Computed values

ZrSnS2Se2, freestanding sheet, in-plane strain: +3%, biaxial by HSE06 → E_vac − E_CBM 5.61 eV
GeSi3 (P2/m), -2.4% biaxial strain in the (100) plane by r2SCAN (remark: without LO-TO splitting) → maximum zone-center phonon frequency (no LO-TO splitting) 527 cm⁻¹ [lab value: Si0.75Ge0.25 (diamond-type random alloy, Fd-3m): highest zone-centre phonon 502 cm⁻¹ (film, 300 K, Raman scattering)]
Bi3Te2S (P-3m1) by PBE+rVV10L (remark: doubtful: it includes the strain energy of another functional's geometry) → E_f -0.21 eV per atom
Na2Be3S4 (P-6m2), +2.4% (0001) biaxial strain, out-of-plane dimension fixed by HSE06@PBE → calculated bandgap energy 3.57 eV
ZrMoN2 (P-6m2), [1-100] axis strained uniaxially by -0.5% by PET-OMAD-S (machine-learned potential) → elastic strain energy 0.257 meV/atom, longitudinal stress in uniaxial tension (+) or compression (−) -1.508 GPa
Pb2SnTiO6 (Pmm2) by PBEsol (remark: without LO-TO splitting) → maximum zone-center phonon frequency (no LO-TO splitting) 715 cm⁻¹
Y2Sc3Al2N7 (R3m) by PBE (remark: doubtful: the gap is so narrow that the bands may be crossed or inverted) → calculated Eg (direct) 0.866 eV
La2Sc2SnSi (I4mm), +0.5% biaxial strain parallel to (001) by PBEsol → lattice parameter a 4.420 angstrom, unit cell dimension c 16.26 angstrom, crystal density 5.379 g/cm3, average nearest-neighbor distance ⟨dNN⟩ 3.016 angstrom, minimum first-shell coordination distance d_min of Sn 3.048 angstrom, distance from Sn to its farthest first-shell neighbor 3.360 angstrom
TiSeTe, freestanding sheet by PBEsol → density of electronic states g(E) within roughly 0.2 eV on either side of the Fermi level 0.428 states/eV per atom
tetragonal GeO2, under 8 GPa by LDA → static relative permittivity 12.1 [lab value: GeO2 (P42/mnm) at ambient pressure: static permittivity 14.5 (single crystal, in the basal plane, infrared reflectance)]
Hg4SSeTe2 (P-42m) by LDA → volume per atom 30.0 Å³/atom
TiMoP (Pmn2_1) by WC → calculated bandgap energy 0.00 eV
Ag2SnWO6 (R-3) by r2SCAN (remark: doubtful) → electron effective mass m* 0.66 m_e
AuCr2RuO4 (C2/m) by AM05 (remark: not the ground state) → density of electronic states g(E) within roughly 0.2 eV on either side of the Fermi level 0.785 states/eV per atom, spin polarization near EF 14.18 %, maximum local spin moment 2.761 μ_B
diamond cubic Si (Fd-3m) by LDA → VRH Poisson's ratio 0.228, Vickers hardness predicted by an empirical model 9.655 GPa, vL (polycrystal) 8.736 km/s, transverse acoustic velocity vT in polycrystalline form 5.187 km/s, Debye temperature from elastic constants 634.0 K [lab value: Poisson's ratio 0.22 (polycrystal, polysilicon), Knoop hardness 1150 kgf/mm² (cubic, 298 K), longitudinal speed of sound 9.04 km/s, transverse speed of sound 5.34 km/s, Debye temperature 640 K (bulk value)]
Ag2CuSn (P2_1/m), [001] axis strained uniaxially by +1% by PBEsol → volume per atom 16.8 Å³/atom
Pb2ZrSnO6 (P4mm) by SevenNet-l3i5 (machine-learned potential) → lowest zone-center optical phonon frequency (negative if imaginary) -56.95 cm⁻¹
HfTe2 (P-3m1), -2% biaxial strain in the (0001) plane by rev-vdW-DF2 → lowest zone-center optical phonon frequency (negative if imaginary) 94.89 cm⁻¹
CdI2-type PtSe2, -3% biaxial strain parallel to (0001) by rev-vdW-DF2 (remark: without LO-TO splitting) → maximum zone-center phonon frequency (no LO-TO splitting) 227 cm⁻¹
AlIn5P6 (Cm), same cell size and shape as AlGa5P6 by HSE06@PBE → calculated Eg (direct) 2.412 eV
ErCrFe11 (Imm2) by PBE → lattice parameter a 4.668 angstrom, unit-cell edge length b 8.332 angstrom, unit cell dimension c 8.467 angstrom
SiSe2 (P6_222) by PBE+D3(BJ) → calculated bandgap energy 0.73 eV [lab value: SiSe2 (phase not stated): band gap 2.4 eV]
PtMoSi (P-62m), under 3 GPa by vdW-DF-cx → volume per atom 14.5 Å³/atom
Pb3Sn2TiO9 (Pm), -0.8% biaxial strain parallel to (001) by AM05 → electron effective mass m* 0.41 m_e
Sc2Ga2AlN5 (I-4m2) by SevenNet-l3i5 (machine-learned potential) → volume per atom 12.7 Å³/atom
In3GaTe2Se2 (F222) by MACE-MPA-0 (machine-learned potential) → volume per atom 30.5 Å³/atom
Mn5Rh6CoC3 (Pmma) by PBE → E_f 0.16 eV per atom
Pb2HfZrO6 (I4/m) by MACE-MPA-0 (machine-learned potential) → lowest zone-center optical phonon frequency (negative if imaginary) -77.95 cm⁻¹
SnS2, freestanding sheet by PBEsol → calculated Eg (direct) 1.812 eV
antifluorite Li2S (Fm-3m), -1% biaxial strain in the (001) plane by MS2 → elastic strain energy 1.288 meV/atom, mean in-plane normal stress in the tension-positive convention -1.058 GPa
ordered Ti0.5Zr0.5O2 (P-4m2) by BLYP → volume per atom 11.3 Å³/atom
Cs3Bi (Fm-3m), same cell size and shape as Rb3Bi by HSE06 → calculated bandgap energy 1.34 eV [lab value: unstrained Cs3Bi (β, Fm-3m): band gap 0.55 eV]